Calculated properties

orthorhombic Ru₂Si₃ was studied in B3LYP, where its volume equals 14 Å³ per atom. Experiment gives it a volume of 13.45 Å³/atom (diffraction).

Within r²SCAN-L, cesium mercury selenide (Cs₂HgSe₂) (space group Pbam) is found to have a lattice constant a of 8.332 Å, a lattice constant b of 10.435 Å and a lattice constant c of 4.789 Å. In the lab, Cs2HgSe2 (Pbam) shows a = 8.185, b = 10.33, c = 4.711 Å (single crystal, 100 K, single-crystal X-ray diffraction, on the paper's own axes).

CsCl-type NH₄Cl (space group P4̄3m) was studied in rVV10, where its volume equals 9 Å³ per atom.

Within r²SCAN+rVV10, FeLa₄Sb₂S₁₀ (space group Pbcm) is found to have a formation energy of -1.7 eV per atom.